DFT results

When AlHSe<sub>2</sub> in Pma2 is calculated with r2SCAN+D4, the net spin moment is 0.00 μ_B/atom.
We ran DFT-r2SCAN on SnSr in Cmcm and found that its theoretical density is 4.91 g/cm³, its energy relative to the most stable decomposition products is -77 meV atom⁻¹, its crystal binding energy relative to isolated atoms is 3.32 eV/atom and its total DOS at the Fermi energy is 0.37 per eV per atom. In experiments on SnSr (Cmcm), the density is 5.02 g/cm³ (CrB type, X-ray diffraction).
We ran DFT-r2SCAN on HgPbPd<sub>3</sub>Tl in P-6m2 and found that its enthalpy of formation is -0.24 eV/atom.
We ran r2SCAN, for the best-conducting or the mean polarisation on HgMgSn in P4mm and found that its first plasmon energy E<sub>p</sub> (best-conducting or mean polarisation) is 11.20 eV.
We ran DFT-HSE06 on PbCO3 in R-3c and found that its net spin moment is 0.00 μ_B/atom.
We ran DFT-PBEsol on CuLiPd<sub>2</sub> in P4/mmm and found that its resistivity ρ at 300 K is 5.8 μΩ·cm.
We ran DFT-r2SCAN on MgNaSb in P4/nmm and found that its enthalpy of formation is -0.66 eV/atom.
When Na2TeO3 in P21/c is calculated with r2SCAN+rVV10, the m<sub>e</sub>* is 1.19 m_0.
When P<sub>2</sub>Ru<sub>2</sub>Sr in I4/mmm (wavelength: 633, thickness: 10) is calculated with DFT-r2SCAN, the metric chroma (C*) is 8, the solar absorptance of a flat surface is 55 %, the visible light transmittance of a film 10 nm thick is 36 %, the photon-energy span of the hyperbolic band is 0.00 eV and the difference in %R between polarizations (λ = 633 nm) is 4 points.
When CuGeLiPd in F-43m is calculated with DFT-r2SCAN, the theoretical density is 7.88 g/cm³, the energy relative to the most stable decomposition products is 44 meV atom⁻¹, the crystal binding energy relative to isolated atoms is 3.72 eV/atom and the total DOS at the Fermi energy is 0.31 per eV per atom.
We ran r2SCAN+rVV10 on Cl<sub>2</sub>Cs<sub>2</sub>F<sub>2</sub>Pb in I4/mmm and found that its net spin moment is 0.00 μ_B/atom.
When Ga<sub>3</sub>Mg<sub>5</sub> in Pnma is calculated with DFT-r2SCAN, the theoretical density is 3.52 g/cm³, the energy relative to the most stable decomposition products is 46 meV atom⁻¹, the crystal binding energy relative to isolated atoms is 2.25 eV/atom and the total DOS at the Fermi energy is 0.35 per eV per atom.
When B<sub>2</sub>NiW in Pmma is calculated with r2SCAN, harmonic, the upper-to-lower edge frequency ratio of the lowest phonon band gap (r2SCAN, 1 if no gap) is 1.33, the highest r2SCAN phonon frequency is 795 cm-1, the minimum optical phonon frequency at q = 0 (r2SCAN, imaginary given as negative) is 138 cm-1, the Ni phonon band center from r2SCAN is 197 cm-1, the one-dimensional root-mean-square displacement of nickel at 298 K from r2SCAN is 0.066 Å and the one-dimensional root-mean-square displacement of nickel at 0 K from r2SCAN is 0.0398 Å.
We ran r2SCAN, harmonic on HfPtSn in F-43m and found that its minimum optical phonon frequency at q = 0 (r2SCAN, imaginary given as negative) is 153 cm-1, its max. phonon frequency at q = 0 (r2SCAN, without NAC) is 171 cm-1, its lowest wavenumber of the cell-doubling phonons calculated with r2SCAN (negative if imaginary) is 78 cm-1, its frequency of the most unstable phonon mode from r2SCAN (negative, or 0 if all modes are stable) is 0 cm-1, its highest r2SCAN phonon frequency is 194 cm-1 and its average phonon frequency (r2SCAN) is 136 cm-1.
We ran DFT-PBEsol on LiPt<sub>2</sub>Y in Fm-3m and found that its theoretical density is 11.60 g/cm³ and its total DOS at the Fermi energy is 0.30 per eV per atom.
When lead dibromide in P4<sub>2</sub>/mnm (temperature: 300) is calculated with self-consistent phonons (a learned potential corrected by PBEsol, on DFT's structure as the potential relaxed it when warm), the lowest static phonon frequency in the superlattice at 300 K (SCPH, PBEsol-corrected potential) is -8 cm-1, the static-limit frequency of the softest cell-doubling zone-boundary mode at 300 K from SCPH with a PBEsol-corrected interatomic potential is 10 cm-1, the lowest optical phonon frequency at Γ in the static limit at 300 K from SCPH with a PBEsol-corrected interatomic potential is -8 cm-1, the degree of anharmonicity σ at 300 K from SCPH, as relaxed with a machine-learning potential corrected to PBEsol is 0.43, the V(300 K) from SCPH with a PBEsol-corrected MLIP is 37.55 Å^3/atom and the vibrational free energy at 300 K (SCPH, PBEsol-corrected ML potential) is -99.5 meV atom⁻¹. Measurements on PbBr2 (Pnma) find a volume of 30.32 Å³/atom (diffraction).